Compound  Space group  System  experiment  Theory  Remark  Result
UOs2  P63/mmc  (10-10) surface, 14.0 Å film  -  DFT-r2SCAN  -  calculated electronic band gap 0.00 eV
O8SiSn3  Immm  -  -  DFT-r2SCAN  -  hole eff. mass (directional harmonic avg.) 1.411 m0; Voigt–Reuss–Hill shear modulus 102.5 GPa; polycrystalline Young's modulus (Hill) 266.4 GPa; polycrystalline Poisson's ratio ν (Hill average) 0.299; polycrystalline longitudinal elastic wave velocity v_l 7.457 km s⁻¹; aggregate shear-wave velocity V_S 3.991 km s⁻¹
Ag6Mo2O7F3Cl  P3m1  S substituting for O (site 2 of 3), 1 in 14  -  r2SCAN+rVV10  -  calculated width of the largest electronic gap close to E_F 1.506 eV; calculated energy gap between occupied and unoccupied states 1.506 eV
FeGaAl  I4mm  (100) surface, 12.1 Å film  -  DFT-r2SCAN  -  magnetization M 0.52 μB/atom
Au2MoPd2  P-3m1  -  -  EAM (force field)  -  bulk modulus B 153 GPa
Ta2Ti2Zn  Fmmm  (010) surface, 4.3 Å thick film  -  DFT-HSE06  -  vacuum work function 4.27 eV
PbS4Zn3  P-43m  aluminum incorporated on the zinc sublattice (Al_Zn), substituted fraction x = 1/12  -  DFT-r2SCAN  -  cell length a 5.710 Å; mean dopant-site bond length (CN = 4) 2.291 Å; per-atom volume change ΔV/V_0 0.892 %
BaIn2O4  Fd-3m  neutral oxygen self-interstitial (O_i), 28 atoms per supercell  undoped BaIn2O4 (monoclinic, P21/c): band gap 2.8 eV (powder, diffuse reflectance)  RS-DDH  -  calculated width of the largest electronic gap close to E_F 3.660 eV; calculated energy gap between occupied and unoccupied states 3.660 eV
Sc5Ru4In  P4/mmm  (101) surface, 12.6 Å film  -  vdW-DF2  -  vacuum work function 3.38 eV
tetragonal SrHfO3  I4/mcm  Cu substituting for Hf, 1 in 6  -  DFT-PBEsol  doubtful  total spin moment m_s of the cell 0.104 μB; maximum atom-resolved spin moment 0.050 μB
BrHHfS  -  tantalum incorporated on the hafnium sublattice (Ta_Hf) in a sheet, substituted fraction x = 1/9  -  DFT-PBEsol  -  calculated width of the largest electronic gap close to E_F 1.807 eV; calculated energy gap between occupied and unoccupied states 0.000 eV
Ag16GeSi  C2/m  -  -  PET-OMat-S (machine-learned potential)  -  Voigt–Reuss–Hill shear modulus 17.58 GPa; polycrystalline Young's modulus (Hill) 49.42 GPa; highest phonon frequency at q = 0 for the cell used in the calculation 161.3 cm⁻¹; E_mix (ref. Ag8Ge and Ag8Si, both I4/mmm) 0.203 meV atom⁻¹; polycrystalline Poisson's ratio ν (Hill average) 0.406; polycrystalline longitudinal elastic wave velocity v_l 3.404 km s⁻¹
Au6RhZr2  C2/m  (001) surface, 12.5 Å thick film  -  DFT-r2SCAN  -  vacuum work function 4.74 eV
AlAs2Ga2P  P3m1  silicon incorporated on the aluminum sublattice (Si_Al) (next to 1 As and 3 P), substituted fraction x = 1/8  -  DFT-r2SCAN  doubtful: the k-mesh, or the interpolation on it, may be too coarse  mean dopant-site bond length (CN = 4) 2.352 Å
Ca4Mg  I4/m  (110) surface, 6.8 Å film  -  DFT-PBEsol  -  vacuum work function 2.94 eV
Ga2NbPt9  P4/mmm  -  -  DFT-r2SCAN  -  cell length a 3.940 Å; cell length c 11.75 Å
Mg2O8P2Sr  P-3  -  -  DFT-r2SCAN  -  ΔH_f -2.93 eV per atom
CdNa2O4Sn  P2/m  sulfur incorporated on the oxygen sublattice (S_O) (next to 1 Cd, 3 Na and 2 Sn), substituted fraction x = 1/16  -  DD-r2SCANH  -  calculated width of the largest electronic gap close to E_F 4.022 eV; calculated energy gap between occupied and unoccupied states 4.022 eV
CaV2O5  Pmmn  Fe substituting for Ca, 1 in 4  -  DFT-PBEsol  not the ground state; doubtful: the moment doesn't fit the electron count, so bands are partly filled on this k-mesh  total spin moment m_s of the cell 10.62 μB; maximum atom-resolved spin moment 3.052 μB
tetragonal O3SrTi  -  yttrium incorporated on the titanium sublattice (Y_Ti), substituted fraction x = 1/8  -  DFT-r2SCAN  -  cell length a 5.590 Å; cell length c 7.978 Å; mean dopant-site bond length (CN = 6) 2.161 Å; per-atom volume change ΔV/V_0 4.064 %
AgAuSn  F-43m  -  -  DFT-HSE06  -  near-Fermi-level density of states (DOS, window half-width ≈ 0.4 eV) 0.336 states/eV per atom
CsLuTe2  R-3m  -  -  DFT-HSE06  -  calculated direct band gap 2.717 eV
NiRuSb2Ti2  I-42d  -  -  DFT-PBEsol  -  average volume per atom 17.8 Å³/atom
K3NbO9Ta2  Cmmm  -  -  DFT-r2SCAN  -  cell length a 5.646 Å; lattice parameter b 16.94 Å; cell length c 3.992 Å
AsCl6LiNaRb  R3  -  -  DFT-PBEsol  -  average volume per atom 28.3 Å³/atom
Fe2TiZr  P4/mmm  niobium incorporated on the titanium sublattice (Nb_Ti), substituted fraction x = 1/8  -  vdW-DF3-opt2  -  near-Fermi-level density of states (DOS, window half-width ≈ 0.4 eV) 0.764 states/eV per atom
Cu2Ge2Ni3  R-3m  neutral interstitial carbon (C_i), 28 atoms per supercell  -  SOGGA  -  near-Fermi-level density of states (DOS, window half-width ≈ 0.4 eV) 0.439 states/eV per atom
AsBiSc2Zr2  I4mm  -  -  DFT-HSE06  -  near-Fermi-level density of states (DOS, window half-width ≈ 0.4 eV) 0.715 states/eV per atom
In2Mg3O8Sn  Cm  neutral missing oxygen atom (v_O) (site 6 of 8), 28 atoms per supercell  -  B3PW91  -  calculated width of the largest electronic gap close to E_F 2.640 eV; calculated energy gap between occupied and unoccupied states 2.640 eV
GaAl4P4As  Cm  (010) surface, 7.8 Å film  -  DFT-PBEsol  -  γ_surf 0.91 J m-2
Bi2O6PbSn  R3  -  -  MACE-MPA-0 (machine-learned potential)  -  ΔH_f -1.42 eV per atom
Ga2Mg6N  Fm-3m  (111) surface, 19.8 Å thick film  -  rev-vdW-DF2  doubtful: it includes the strain energy of another functional's geometry  γ_surf 0.73 J m-2